DFT-PBEsol gives CoNi3Pd3 (R3m) a density of states within about 0.2 eV of the Fermi level of 1.433 states/eV per atom, a spin polarisation near the Fermi level of -65.74 % and a largest spin moment on one atom of 1.819 μB.

WC gives CoSc3Zn2 (P4/mmm) a density of states within about 0.2 eV of the Fermi level of 0.720 states/eV per atom, a spin polarisation near the Fermi level of 3.10 % and a largest spin moment on one atom of 0.666 μB.

LAK predicts that AgCa2Ga4Pd3 (P-4m2) has a density of states within about 0.2 eV of the Fermi level of 0.512 states/eV per atom.

optB88-vdW predicts that Ga2TaZn (P4/mmm) (same cell size and shape as TaZnAl2) has a density of states within about 0.2 eV of the Fermi level of 0.502 states/eV per atom.

DFT-HSE06 gives Au4Pd3Ti2 (C2/m) (same cell size and shape as Hf2Pd3Au4) a density of states within about 0.2 eV of the Fermi level of 0.310 states/eV per atom.

HSE12s predicts that inverse Heusler CoFe2Si (F-43m) (under biaxial strain of +2% in the (001) plane) (remark: doubtful: the run may have ended in a false, metastable or unconverged electronic or spin state) has a density of states within about 0.2 eV of the Fermi level of 0.415 states/eV per atom, a spin polarisation near the Fermi level of -52.57 % and a largest spin moment on one atom of 3.188 μB.

DFT-HSE06 gives C11b Cr2Al (I4/mmm) (+1.5% uniaxial strain along [001]) a density of states within about 0.2 eV of the Fermi level of 0.450 states/eV per atom and a mean Fermi velocity of 5.068 10⁵ m/s.

DFT-r2SCAN gives Co3CrS4 (P-43m) (under biaxial strain of +2% in the (001) plane) (remark: doubtful: the average over energy may be far from the value at the Fermi level itself, and can even change the other way) a density of states within about 0.2 eV of the Fermi level of 0.835 states/eV per atom.

HISS predicts that AgAuLa (I4mm) has a density of states within about 0.2 eV of the Fermi level of 0.372 states/eV per atom and a mean Fermi velocity of 7.455 10⁵ m/s.

HISS predicts that Ag2Au6GeSb (C2) (same cell size and shape as Ag2Au6InSb) has a density of states within about 0.2 eV of the Fermi level of 0.210 states/eV per atom.

SG4 gives Pd6Pt (C2/m) a density of states within about 0.2 eV of the Fermi level of 2.067 states/eV per atom.

DFT-HSE06 gives Sc2AuAl (P4/mmm) (on the lattice of Sc2AuIn) a density of states within about 0.2 eV of the Fermi level of 0.474 states/eV per atom and a mean Fermi velocity of 5.127 10⁵ m/s.

DFT-r2SCAN gives CMn2Si2Zr2 (I4/mmm) a density of states within about 0.2 eV of the Fermi level of 0.350 states/eV per atom, a spin polarisation near the Fermi level of 20.94 % and a largest spin moment on one atom of 2.859 μB.

optB88-vdW predicts that Zn2GaMg (Pmma) has a density of states within about 0.2 eV of the Fermi level of 0.302 states/eV per atom.

DFT-PBEsol gives HfInSn (Cmcm) a density of states within about 0.2 eV of the Fermi level of 0.481 states/eV per atom.

DFT-PBEsol gives BaBiCa (P4/nmm) (same cell size and shape as BaCaSb) a density of states within about 0.2 eV of the Fermi level of 1.664 states/eV per atom, an elastic constant C11 of 47.82 GPa, an elastic constant C12 of 26.12 GPa, an elastic constant C13 of 23.79 GPa, an elastic constant C33 of 64.29 GPa and an elastic constant C44 of -3.51 GPa.

LDA (VWN) gives Re7V2 (P-3m1) (under biaxial strain of -0.8% in the (0001) plane) a density of states within about 0.2 eV of the Fermi level of 0.827 states/eV per atom.

DFT-r2SCAN predicts that Al3Hf4 (P6/mmm) (under biaxial strain of +1.5% in the (0001) plane) has a density of states within about 0.2 eV of the Fermi level of 0.357 states/eV per atom, an energy relative to the unstrained cell of 7.559 meV/atom and a mean in-plane stress, positive in tension of 4.114 GPa.

DFT-PBEsol gives Cr3Si-type AlMo3 (under biaxial strain of +0.75% in the (111) plane) (remark: doubtful: the average over energy may be far from the value at the Fermi level itself, and can even change the other way) a density of states within about 0.2 eV of the Fermi level of 0.445 states/eV per atom.

TM predicts that Li3Mg (Fm-3m) (on the lattice of Li3Tl) has a density of states within about 0.2 eV of the Fermi level of 0.505 states/eV per atom and a mean Fermi velocity of 7.505 10⁵ m/s.

DFT-PBEsol gives CHfSiTi (Pm) (under biaxial strain of +3% in the (100) plane) a density of states within about 0.2 eV of the Fermi level of 0.405 states/eV per atom, an energy relative to the unstrained cell of 23.44 meV/atom and a mean in-plane stress, positive in tension of 8.586 GPa.

DFT-r2SCAN gives Ge2Y (I4_1/amd) (under biaxial strain of -2% in the (001) plane) a density of states within about 0.2 eV of the Fermi level of 0.340 states/eV per atom, an energy relative to the unstrained cell of 8.937 meV/atom and a mean in-plane stress, positive in tension of -3.409 GPa.

DFT-PBEsol predicts that NbPd2 (Immm) has a density of states within about 0.2 eV of the Fermi level of 0.613 states/eV per atom and a mean Fermi velocity of 5.557 10⁵ m/s.

LAK predicts that ZrTi3Si3Ge (Pm) (+1.8% shear strain between [100] and [010]) has a density of states within about 0.2 eV of the Fermi level of 0.346 states/eV per atom.

DFT (LDA) gives Co5Ti3 (Cmmm) (+1% strain applied along the [001] axis) a density of states within about 0.2 eV of the Fermi level of 0.740 states/eV per atom and a largest spin moment on one atom of 0.000 μB.

As measured, unstrained FeAl (Pm-3m) has an ordered moment of 0 μB (for Fe). r²SCAN+SOC gives FeAl (Pm-3m) (+4.5% shear strain between [001] and [110]) a density of states within about 0.2 eV of the Fermi level of 0.945 states/eV per atom, a largest spin moment on one atom of 0.916 μB and a largest orbital moment on one atom, in size of 0.047 μB.

DFT-r2SCAN predicts that ordered In0.5Ga0.5Bi (P3m1) has a density of states within about 0.2 eV of the Fermi level of 0.060 states/eV per atom.

DFT-r2SCAN predicts that FeMoB2 (Amm2) has a density of states within about 0.2 eV of the Fermi level of 0.394 states/eV per atom, a mean Fermi velocity of 4.115 10⁵ m/s, a spin polarisation near the Fermi level of -19.88 % and a largest spin moment on one atom of 2.331 μB.

OFR2 predicts that Ir3Mn2Zn (P4/mmm) (remark: not the ground state; doubtful: it relaxed to a cell whose proportions differ from the given one's by over 8%) has a density of states within about 0.2 eV of the Fermi level of 0.743 states/eV per atom, a spin polarisation near the Fermi level of 36.73 % and a largest spin moment on one atom of 2.808 μB.

DFT-r2SCAN predicts that Mo3V2W2 (C2/m) (under biaxial strain of -1.5% in the (001) plane) (remark: doubtful: the average over energy may be far from the value at the Fermi level itself, and can even change the other way) has a density of states within about 0.2 eV of the Fermi level of 0.485 states/eV per atom.

DFT-r2SCAN predicts that CaInSn (P6_3/mmc) (under 1.5 GPa pressure) has a density of states within about 0.2 eV of the Fermi level of 0.307 states/eV per atom.

r²SCAN+SOC predicts that AlMo2Ti3 (P4/mmm) (under 8 GPa pressure) has a density of states within about 0.2 eV of the Fermi level of 0.946 states/eV per atom.